First-principles data

[HSE06] ordered GaP0.5Sb0.5, (11-20)-oriented film, about 8 Å thick ({110} on the underlying cubic axes), with Bi for the outermost Sb: calculated E_gap = 1.41 eV
[HSE03] ordered AlP0.4As0.6 (space group No. 8), (0 1 0) facet, 5.9 Å film: calculated E_gap = 0.75 eV
[LAK] ordered PbS0.25Se0.5Te0.25 (space group No. 47): calculated E_gap = 0.86 eV
[r²SCAN] PbCl2-type CaF2: calculated E_gap = 8.32 eV [experimental value: CaF2 (Fm-3m): band gap 12.5 eV]
[B3LYP] diamond-cubic Ge (space group Fd-3m): calculated E_gap = 0.47 eV
[PBE] LiMoO3 (space group No. 167): calculated E_gap = 0.00 eV
[PBE] C2/c clinoferrosilite (FeSiO3), (0 0 1) facet, 5.0 Å film: calculated E_gap = 0.48 eV
[PBEsol] Ta2O5 (space group No. 65), (0 1 0) facet, 6.6 Å film: calculated E_gap = 1.83 eV [experimental value: bulk Ta2O5 (phase not stated): band gap 4.0 eV]
[HSE06] HfSiO4 (space group I41/amd), (110) surface, 9.3 Å film: calculated E_gap = 6.11 eV [experimental value: bulk HfSiO4 (amorphous): band gap 6.0 eV]
[HSE06@PBE] Cs2TeI6 (space group No. 225), (1 1 1) facet, 13.4 Å film: calculated E_gap = 1.98 eV [experimental value: bulk Cs2TeI6 (Fm-3m): band gap 1.5 eV (powder, 300 K, UV-vis absorption)]
[LDA] TiSiC2 (space group No. 156), (11-20) facet, 4.9 Å film: calculated E_gap = 0.37 eV
[WC] Ge2SiH, sheet, with Br for the outermost H: calculated E_gap = 0.59 eV